PET-OMat-S (machine-learned potential) predicts that LiCu6Cd (P4/mmm) (remark: without LO-TO splitting) has a highest optical phonon frequency at Γ of 424 cm⁻¹. MACE-MPA-0 (machine-learned potential) gives BiO6Pb2Sc (Amm2, No. 38) (remark: without LO-TO splitting) a highest optical phonon frequency at Γ of 570 cm⁻¹. LDA gives ilmenite magnesium titanate (remark: without LO-TO splitting) a highest optical phonon frequency at Γ of 718 cm⁻¹. As measured, MgTiO3 (R-3) has a highest zone-centre phonon of 714 cm⁻¹ (powder, 293 K, Raman spectroscopy). r2SCAN predicts that Rh3Si2 (P-3m1, No. 164) (remark: without LO-TO splitting) has a highest optical phonon frequency at Γ of 365 cm⁻¹. optB88-vdW gives Al2Ti (Cmmm, No. 65) (+2.4% uniaxial strain along [100]) (remark: without LO-TO splitting) a highest optical phonon frequency at Γ of 335 cm⁻¹. PBEsol predicts that cubic silver oxide (Pn-3m, No. 224) (-0.75% uniaxial strain along [110]) (remark: without LO-TO splitting) has a highest optical phonon frequency at Γ of 569 cm⁻¹. As measured, unstrained Ag2O (Pn-3m) has a highest zone-centre phonon of 540 cm⁻¹ (powder, 300 K, far-infrared absorption). PBE predicts that rubidium auride (Pm-3m, No. 221) (+0.75% biaxial strain in the (001) plane) (remark: without LO-TO splitting) has a highest optical phonon frequency at Γ of 59 cm⁻¹. PBEsol predicts that InN2Sc (P4/mmm, No. 123) (-1% uniaxial strain along [110]) (remark: without LO-TO splitting) has a highest optical phonon frequency at Γ of 503 cm⁻¹. PBE predicts that hexagonal indium nitride (+2.25% shear strain between [11-20] and [0001]) (remark: without LO-TO splitting) has a highest optical phonon frequency at Γ of 539 cm⁻¹. As measured, InN (F-43m) has a highest zone-centre phonon of 457 cm⁻¹ (film, Raman scattering). SevenNet-l3i5 (machine-learned potential) predicts that hcp aluminum (remark: without LO-TO splitting) has a highest optical phonon frequency at Γ of 257 cm⁻¹. MACE-MPA-0 (machine-learned potential) gives rock-salt lutetium bismuthide (Fm-3m, No. 225) (+1.6% uniaxial strain along [111]) (remark: without LO-TO splitting) a highest optical phonon frequency at Γ of 113 cm⁻¹. LDA gives rutile germanium dioxide (remark: without LO-TO splitting) a highest optical phonon frequency at Γ of 852 cm⁻¹. When GeO2 (P42/mnm) is measured, the highest zone-centre phonon is 870 cm⁻¹ (rutile, single crystal, nonpolarized backscattering Raman).